## TiCr3Se6 in R3
PBEsol results
volume: 18.6 Å³ per atom

## Al4Ni3 in C2/m, no. 12, uniaxial strain ε = +2% along [010]
PBEsol results
volume: 14.1 Å³ per atom

## La2TiAl3O9 in Cmmm
PBE results
volume: 10.6 Å³ per atom

## ZnWF6 in R-3
PET-OMat-S (machine-learned potential) results
volume: 14.9 Å³ per atom

## Hf3N8Zr5 in P-6m2, no. 187, ordered, space group P-6m2, 12% unlike pairs
LDA results
volume: 11.4 Å³ per atom

## Cr2Ge6Ti in C222, no. 21, (001) plane strained biaxially by -4.5%
BLYP results
volume: 15.2 Å³ per atom

## IrPtSi4Ti2 in Pm, no. 6, (100) plane strained biaxially by -3%
LDA results
volume: 13.4 Å³ per atom

## GeN8Si5 in R-3m, no. 166
PBE results
volume: 8.8 Å³ per atom

## KNaNbO6Sb in F-43m, no. 216
PET-OMAD-S (machine-learned potential) results
volume: 12.4 Å³ per atom

## CdSiN2 in R3m, at 16 GPa
MACE-MPA-0 (machine-learned potential) results
volume: 11.4 Å³ per atom

## HfN3Zr2 in P-3m1, no. 164
r²SCAN results
volume: 11.9 Å³ per atom

## AsBi in F-43m, no. 216
PBE results
volume: 37.8 Å³ per atom

## Pb2SSe5Sn4 in Cm, no. 8
PBE results
volume: 28.3 Å³ per atom

## HfO4Zr in Pc, no. 7, (001) plane strained biaxially by -1.6%
r²SCAN results
volume: 11.0 Å³ per atom

## O5Ta2 in Cmmm, no. 65
MACE-MPA-0 (machine-learned potential) results
volume: 14.2 Å³ per atom
observed: O5Ta2 (Pmmm): volume = 12.73 Å³/atom (diffraction)

## Al2O6PbZr in P4/mmm, no. 123
PBEsol results
volume: 10.1 Å³ per atom

## Co4Fe3Ni4Pt in Pmm2, no. 25
SevenNet-0 (machine-learned potential) results
volume: 11.4 Å³ per atom

## CO4Si in P21, no. 4
PBE results
volume: 10.4 Å³ per atom

## AlGaSb2 in P3m1, no. 156
PET-OMat-S (machine-learned potential) results
volume: 30.1 Å³ per atom

## GeO8Ti3 in P3m1, no. 156, (11-20) plane strained biaxially by -1%
PBEsol results
volume: 23.4 Å³ per atom

## B1 LaSb, (001) plane strained biaxially by +1%
PBEsol results
volume: 34.9 Å³ per atom
observed: unstrained LaSb (Fm-3m): volume = 34.35 Å³/atom (diffraction)

## Ga2Ge2Te5 in P-3m1, no. 164, (0001) plane strained biaxially by +3%
rev-vdW-DF2 results
volume: 27.5 Å³ per atom

## Cr3O12PbSn4 in Im-3, no. 204
PBE+U results
volume: 12.4 Å³ per atom

## Ge3PbSe4 in Pm, no. 6, (001) plane strained biaxially by -1.5%
rev-vdW-DF2 results
volume: 24.3 Å³ per atom

## RbAlO2 in Fd-3m
LAK results
volume: 16.2 Å³ per atom
observed: volume = 15.47 Å³/atom (diffraction)

## wurtzite SZn, (11-20) plane strained biaxially by -3.6%
Stillinger-Weber (force field) results
volume: 19.2 Å³ per atom
observed: unstrained SZn (P63mc): volume = 19.81 Å³/atom (diffraction)

## CGe in P63/mmc, no. 194, under an applied pressure of 1.5 GPa
rev-vdW-DF2 results
volume: 15.4 Å³ per atom

## In3O6Sc in R3, no. 146, uniaxial strain ε = -3% along [0001]
PBEsol results
volume: 12.3 Å³ per atom

## AgCaO4P in Cmcm, no. 63
PBEsol results
volume: 12.7 Å³ per atom

## AlBN2 in P3m1, no. 156
PBEsol+D3(BJ) results
volume: 8.1 Å³ per atom

## N3Sc2Y in I4/mmm, no. 139
SevenNet-l3i5 (machine-learned potential) results
volume: 12.7 Å³ per atom

## AlAs3In3P in Pm, no. 6
PBE results
volume: 27.4 Å³ per atom